Simulation summary

r²SCAN run on Hf2TiPt3Zn3 (Pnma) finished: shear modulus = 19 GPa, Young's modulus = 55 GPa
r²SCAN+rVV10 run on Mo8C15O8N3Cl16 (C2) (remark: the magnetic order is undecided) finished: magnetic moment per atom = 0.05 Bohr magnetons per atom
r²SCAN run on KTiSiO4F (Pna21) finished: bulk modulus B_0 = 79 GPa
r²SCAN run on LiC8 (P6/mmm) finished: shear modulus = 120 GPa, Young's modulus = 286 GPa
r²SCAN run on MoRuB4(101) slab (Pmmn) finished: specific surface energy = 2.81 J/m^2
r²SCAN run on HfTaB4(10-13) slab (P6/mmm) finished: work function = 4.18 eV
PET-OMAD, anharmonic (SCPH), static frequency at 300 K, on a structure that the potential relaxed and DFT didn't run on Nb4MoGaAl2 (I4/mcm), temperature: 300 finished: static SCPH frequency of the lowest zone-center optical mode at room temperature using an MLIP = 59 cm^-1
r²SCAN run on Mg2Fe3Si3N8 (P1) finished: magnetic moment per atom = 0.25 Bohr magnetons per atom
r²SCAN+U run on CuRhO2 (P3m1) finished: average volume per atom = 11.0 Å3/atom [experiment: CuRhO2 (R-3m): volume 11.71 Å³/atom (diffraction)]
r²SCAN run on Cs6K4Pd3Pt2C10 (Cm) finished: shear modulus = 14 GPa, Young's modulus = 36 GPa
r²SCAN+U run on CaV4O9 (P4/n), temperature: 300 (remark: without scattering by spins) finished: r2SCAN+U Boltzmann-transport lattice thermal conductivity κ_l along the highest-κ direction at room temperature = 10.35 W m-1 K-1, directionally averaged isotopically pure lattice thermal conductivity κ_lat at room temperature from the Boltzmann transport equation with r²SCAN+U = 8.42 W m-1 K-1, BTE-calculated LTC along the a axis at room temperature using r2SCAN+U = 10.35 W m-1 K-1, b-axis lattice thermal conductivity κ_l at room temperature from Boltzmann transport theory at the r²SCAN+U level = 10.35 W m-1 K-1, c-axis lattice thermal conductivity at room temperature from the Boltzmann transport equation with r2SCAN+U = 4.41 W m-1 K-1
rev-vdW-DF2 run on YHF (P4/nmm) finished: average volume per atom = 12.6 Å3/atom
derived from AMSET without the carriers' screening of phonons (r²SCAN's bands fitted to HSE06's, with spin-orbit coupling), and from the phonons' Boltzmann equation (r²SCAN) run on ZnSnO2 (C2/m) finished: p-type zT_max at 900 K with κ_lat extrapolated from 300 K = 0.36
r²SCAN+rVV10 run on RaPtH3(22-1) slab (C2/c) finished: specific surface energy = 0.46 J/m^2
HSE run on KLi2As (Pmmn) finished: calculated bandgap energy = 1.38 eV
r²SCAN+rVV10 run on ZnSb2(310) slab (Pna21) (remark: may be polar) finished: specific surface energy = 0.58 J/m^2
r²SCAN run on aluminum arsenite (R-3) finished: magnetic moment per atom = 0.00 Bohr magnetons per atom
r²SCAN run on CuZnS2(11-20) slab (P3m1) finished: work function = 6.04 eV
HSE run on TlAuS (C2/m) finished: calculated smallest direct band-gap energy E_g,dir = 1.35 eV
r²SCAN run on Ta12C7N (P1) finished: ρ = 14.82 g/cm³, decomposition energy (negative if stable) = 69 meV per atom, cohesive energy = 8.34 eV/atom, D(E_F) = 0.50 per eV per atom
r²SCAN run on NaLaZn2O4 (P21/c) finished: average volume per atom = 12.8 Å3/atom
r²SCAN+U run on iseite (Mn2Mo3O8) finished: E_form = -1.96 eV/atom
r²SCAN run on ZnGa2SnP4(110) slab (I-4) (remark: may be polar) finished: specific surface energy = 0.92 J/m^2
r²SCAN+rVV10 run on Cd3ZnSn4As8(101) slab (P-4) finished: specific surface energy = 0.80 J/m^2